Calculated properties

Calculations on Mn<sub>5</sub>ZrSi<sub>8</sub>O<sub>24</sub> (P2) with r2SCAN+U+rVV10 (remark: the magnetic order is undecided) yield a highest magnetic moment on any atom of 4.27 μ_B, a volume magnetization μ<sub>0M</sub> of 0.62 T and a ferromagnetic stabilization energy relative to the lowest competing magnetic order of 0.0 meV per magnetic atom. Calculations on Mo<sub>3</sub>O<sub>3</sub>Cl<sub>11</sub> (P1) with r2SCAN+U+rVV10 (remark: the magnetic order is undecided) yield a highest magnetic moment on any atom of 0.39 μ_B, a volume magnetization μ<sub>0M</sub> of 0.03 T and a ferromagnetic stabilization energy relative to the lowest competing magnetic order of 0.0 meV per magnetic atom. With r2SCAN+U, we obtain for Ba<sub>4</sub>FeO<sub>5</sub> (P-4m2) a highest magnetic moment on any atom of 3.36 μ_B, a volume magnetization μ<sub>0M</sub> of 0.00 T and a ferromagnetic stabilization energy relative to the lowest competing magnetic order of -97 meV per magnetic atom. Calculations on Cs2KYbF6 (Fm-3m) with DFT (r2SCAN) yield a highest magnetic moment on any atom of 0.96 μ_B, a volume magnetization μ<sub>0M</sub> of 0.06 T and a ferromagnetic stabilization energy relative to the lowest competing magnetic order of 0.0 meV per magnetic atom. With hybrid DFT (HSE06), we obtain for LiNi<sub>2</sub>FeO<sub>4</sub> (P2/c) a highest magnetic moment on any atom of 4.00 μ_B, a volume magnetization μ<sub>0M</sub> of 0.81 T and a ferromagnetic stabilization energy relative to the lowest competing magnetic order of -83 meV per magnetic atom. Calculations on EuBO<sub>3</sub> (europium(III) borate) (P-1) with DFT (r2SCAN) yield a highest magnetic moment on any atom of 5.97 μ_B, a volume magnetization μ<sub>0M</sub> of 1.18 T and a ferromagnetic stabilization energy relative to the lowest competing magnetic order of 2 meV per magnetic atom. Calculations on RaCuSi<sub>2</sub>O<sub>6</sub> (P4/mmm) with DFT (r2SCAN) yield a highest magnetic moment on any atom of 0.67 μ_B, a volume magnetization μ<sub>0M</sub> of 0.00 T and a ferromagnetic stabilization energy relative to the lowest competing magnetic order of -8 meV per magnetic atom. Calculations on Cu<sub>5</sub>ZnO<sub>8</sub> (I-4m2) with DFT (r2SCAN) yield a highest magnetic moment on any atom of 0.96 μ_B, a volume magnetization μ<sub>0M</sub> of 0.00 T and a ferromagnetic stabilization energy relative to the lowest competing magnetic order of -30.6 meV per magnetic atom. With r2SCAN+U, we obtain for CsK<sub>2</sub>FeO<sub>4</sub> (Fmm2) a highest magnetic moment on any atom of 2.32 μ_B, a volume magnetization μ<sub>0M</sub> of 0.00 T and a ferromagnetic stabilization energy relative to the lowest competing magnetic order of -2 meV per magnetic atom. With DFT (r2SCAN), we obtain for SrLaTiO<sub>4</sub> (Cmcm) a highest magnetic moment on any atom of 0.52 μ_B, a volume magnetization μ<sub>0M</sub> of 0.00 T, an abs(P(E<sub>F</sub>)) of 0.0 % and a ferromagnetic stabilization energy relative to the lowest competing magnetic order of -5.6 meV per magnetic atom. Calculations on LiCoSbO4 (Imma) with DFT (r2SCAN) yield a highest magnetic moment on any atom of 2.44 μ_B, a volume magnetization μ<sub>0M</sub> of 0.00 T and a ferromagnetic stabilization energy relative to the lowest competing magnetic order of -16 meV per magnetic atom. With DFT (r2SCAN), we obtain for GdSb<sub>2</sub>O<sub>4</sub>I (P4/mmm) a highest magnetic moment on any atom of 6.88 μ_B, a volume magnetization μ<sub>0M</sub> of 0.00 T and a ferromagnetic stabilization energy relative to the lowest competing magnetic order of -1 meV per magnetic atom. Calculations on Cu<sub>5</sub>Au<sub>4</sub>O<sub>11</sub> (C2) with DFT (r2SCAN) (remark: the magnetic order is undecided) yield a highest magnetic moment on any atom of 0.57 μ_B and a volume magnetization μ<sub>0M</sub> of 0.00 T. Calculations on CsCoFeO4 (P31c) with r2SCAN+U yield a highest magnetic moment on any atom of 3.55 μ_B, a volume magnetization μ<sub>0M</sub> of 0.00 T and a ferromagnetic stabilization energy relative to the lowest competing magnetic order of -579 meV per magnetic atom. Calculations on Sc6GaAl (P-6m2) with DFT (PBE) yield a highest magnetic moment on any atom of 0.26 μ_B, a volume magnetization μ<sub>0M</sub> of 0.15 T, an abs(P(E<sub>F</sub>)) of 28 % and a ferromagnetic stabilization energy relative to the lowest competing magnetic order of 1 meV per magnetic atom. With r2SCAN+U+rVV10, we obtain for ScTi<sub>8</sub>Cl<sub>18</sub> (P1) a highest magnetic moment on any atom of 1.70 μ_B and a volume magnetization μ<sub>0M</sub> of 0.02 T. With r2SCAN+U, we obtain for MnVF<sub>5</sub> (C2/c) a highest magnetic moment on any atom of 4.20 μ_B, a volume magnetization μ<sub>0M</sub> of 0.88 T and a ferromagnetic stabilization energy relative to the lowest competing magnetic order of 0.5 meV per magnetic atom. With r2SCAN+U, we obtain for Sr<sub>2</sub>Mn<sub>2</sub>O<sub>5</sub> (Amm2) a highest magnetic moment on any atom of 3.49 μ_B, a volume magnetization μ<sub>0M</sub> of 0.00 T and a ferromagnetic stabilization energy relative to the lowest competing magnetic order of -156 meV per magnetic atom. As measured, Sr2Mn2O5 (Pbam) has an ordered moment of 3.44 μB (for Mn, 20 K, neutron powder diffraction). With DFT (r2SCAN), we obtain for KWF<sub>4</sub> (Immm) a highest magnetic moment on any atom of 0.68 μ_B, a volume magnetization μ<sub>0M</sub> of 0.00 T and a ferromagnetic stabilization energy relative to the lowest competing magnetic order of -73.3 meV per magnetic atom. Calculations on Cu<sub>2</sub>NiO<sub>3</sub> (C2/m) with DFT (r2SCAN) yield a highest magnetic moment on any atom of 1.55 μ_B, a volume magnetization μ<sub>0M</sub> of 0.00 T and a ferromagnetic stabilization energy relative to the lowest competing magnetic order of -39 meV per magnetic atom. With r2SCAN+rVV10, we obtain for Cs<sub>2</sub>CuO<sub>2</sub> (Ibam) a highest magnetic moment on any atom of 0.58 μ_B, a volume magnetization μ<sub>0M</sub> of 0.00 T and a ferromagnetic stabilization energy relative to the lowest competing magnetic order of -5.7 meV per magnetic atom. Calculations on Be<sub>2</sub>MnO<sub>4</sub> (C2/m) with r2SCAN+U yield a highest magnetic moment on any atom of 2.60 μ_B, a volume magnetization μ<sub>0M</sub> of 0.00 T and a ferromagnetic stabilization energy relative to the lowest competing magnetic order of -1.6 meV per magnetic atom. Calculations on VReCl<sub>6</sub> (P-31m) with hybrid DFT (HSE06) yield a highest magnetic moment on any atom of 2.23 μ_B, a volume magnetization μ<sub>0M</sub> of 0.00 T and a ferromagnetic stabilization energy relative to the lowest competing magnetic order of -123 meV per magnetic atom. With DFT (r2SCAN), we obtain for BaMnON (P4/nmm) a highest magnetic moment on any atom of 3.21 μ_B, a volume magnetization μ<sub>0M</sub> of 0.00 T and a ferromagnetic stabilization energy relative to the lowest competing magnetic order of -101.8 meV per magnetic atom.